Simulation summary

| Formula | Space group | Case | Theory | Computed largest Eg near the Fermi energy [eV] | Computed gap between the highest occupied and lowest unoccupied levels [eV] | experiment |
|---|---|---|---|---|---|---|
| NaBiHf2O6 | C2/m | Nb substituting for Hf, 1 in 6 | r2SCAN+D3(BJ) | 2.615 | 0.998 | - |
| Sc2InN3 | P2/m | - | optB88-vdW | 0.854 | 0.854 | - |
| PbSnO3 | R-3 | Al substituting for Sn, 1 in 8 | r2SCAN+rVV10 | 3.295 | 0.000 | undoped PbSnO3 (Fd-3m): band gap = 2.8 eV (powder, UV-vis diffuse reflectance) |
| Ag2 Cd1 S2 Se2 Si1 | Fmm2 | - | HSE | 1.565 | 1.565 | - |